rhombohedral aluminum carbide in No. 166, +2% (10-10) biaxial strain, out-of-plane dimension fixed / optB88-vdW / calculated band-gap energy 1.28 eV; vs lab value: unstrained Al4C3 (R-3m): band gap 2.3 eV (single crystal, optical absorption)
K2Cd2SPo2 in No. 12 / PBEsol (remark: doubtful) / relative permittivity ε_r (electronic contribution, averaged over directions) 7.335 / n_∞ (orientational average) 2.708
SrSi2 (strontium disilicide) in No. 186 / PBEsol / cell volume per atom 23.6 Å³/atom; vs lab value: SrSi2 (P4132): volume 23.26 Å³/atom (diffraction)
BaLuCuSe3 in No. 63 / HSE06 / density 6.680 g/cm³ / nearest-neighbor distance averaged over all atoms 2.657 Å / unit cell dimension a 4.140 Å / lattice parameter b 14.00 Å / c lattice constant 10.51 Å / average distance from the Lu site to its 6 nearest neighbors 2.829 Å
Rb2TaF4 in Fmmm / r2SCAN+D3(BJ) / density of states N(E) averaged over approximately E_F ± 0.4 eV 0.764 states/eV per atom
Mg3Ir2RhSi3 in P-62m / r2SCAN+SOC / density of states N(E) averaged over approximately E_F ± 0.2 eV 0.415 states/eV per atom
LiTaOsPb in No. 216 / mBEEF / hole effective mass (harmonic mean over directions) 0.470 m_0
Cu3SbSe4 in I-42m / HSE06 / E_f -0.28 eV per atom; vs lab value: formation enthalpy -178.6 kJ/mol (298 K, EMF)
NiAgAl2 in R3m / r2SCAN / unit cell dimension a 2.814 Å / c lattice constant 25.53 Å / density 6.273 g/cm³ / nearest-neighbor distance averaged over all atoms 2.578 Å
Au3Ga2 in P-3m1 / HISS+SOC / cell volume per atom 18.4 Å³/atom
YGeNO2 in Imma / BLYP / average electron effective mass 0.94 m_0
CsScSe2 in P-3m1 / SCAN (remark: doubtful: it includes the strain energy of another functional's geometry) / E_f -1.80 eV per atom
B2PSb in P-4m2, +3.38% shear strain between [110] and [001] / HSE06 / calculated band-gap energy 1.06 eV
BaS2 (barium disulfide) in No. 140, +1.5% (001) biaxial strain, out-of-plane dimension fixed / DD-r2SCANH / calculated band-gap energy 3.00 eV; vs lab value: BaS2 (C2/c): band gap 2.72 eV (nanostructure, diffuse reflectance)
Pb3SSe2 in P-3m1 / LDA / cell volume per atom 26.5 Å³/atom
KNa2VO4 in I-42m, at 5 GPa / PBEsol / lowest zone-center optical phonon frequency (negative if imaginary) 143.0 cm⁻¹
MgTe (magnesium telluride) in No. 166, uniaxial strain ε = -2% along [11-20] / CAM-B3LYP / calculated smallest valence-to-conduction band gap at the same k-point 5.615 eV; vs lab value: unstrained MgTe (F-43m): band gap 3.5 eV (quoted in the Experimental column of Table 1)
YAgO2 in No. 12 / PBEsol (remark: doubtful: it relaxed to a cell whose proportions differ from the given one's by over 8%) / bulk modulus 117 GPa
Cu2Au in Cmcm / MACE-MPA-0 (machine-learned potential) / E_f -0.02 eV per atom
Sr4CoCuAg2N2 in I4/mmm / BEEF-vdW / density of states N(E) averaged over approximately E_F ± 0.2 eV 0.447 states/eV per atom / spin polarization near E_F -20.62 % / largest local magnetic moment (spin contribution) 1.459 μB
La3In2 in No. 71, under biaxial strain of -2.4% in the (010) plane / r2SCAN / cell volume per atom 31.2 Å³/atom
Hg5Se2Te3 in R3m, -0.75% uniaxial strain along [1-100] / Stillinger-Weber (force field) / total energy per atom referenced to zero strain 0.246 meV/atom / axial stress under uniaxial loading (tensile positive) -0.318 GPa
R-phase bismuth ferrite / PBEsol+U / largest local magnetic moment (spin contribution) 4.268 μB; vs lab value: ordered moment 4.11 μB (rhombohedrally distorted perovskite, single crystal, for Fe)
TiCoAl5 in P4/mmm / SCAN / density of states N(E) averaged over approximately E_F ± 0.2 eV 0.360 states/eV per atom
KBaOH in No. 129 / SevenNet-l3i5 (machine-learned potential) (remark: without LO-TO splitting) / maximum zone-center phonon frequency (no LO-TO splitting) 733 cm⁻¹
NiAs-type titanium monoselenide / LDA (remark: without LO-TO splitting) / maximum zone-center phonon frequency (no LO-TO splitting) 283 cm⁻¹
Ni3InSn2 in P6/mmm, -3% biaxial strain in the (0001) plane / SG4 / lowest zone-center optical phonon frequency (negative if imaginary) 75.04 cm⁻¹
Na3Ag2AuC6 in C2/m / B3LYP / calculated band-gap energy 2.74 eV
Cd2SiGePAs3 in No. 1 / LDA (remark: doubtful: it includes the strain energy of another functional's geometry) / E_f -0.08 eV per atom
SrMgAg2In2 in No. 164 / SG4 / density of states N(E) averaged over approximately E_F ± 0.2 eV 0.427 states/eV per atom
NbMo3C2N2 in No. 164 / LDA (remark: doubtful: it includes the strain energy of another functional's geometry) / E_f -0.72 eV per atom
Cu3Te in No. 221 / HISS+SOC / density of states N(E) averaged over approximately E_F ± 0.2 eV 0.110 states/eV per atom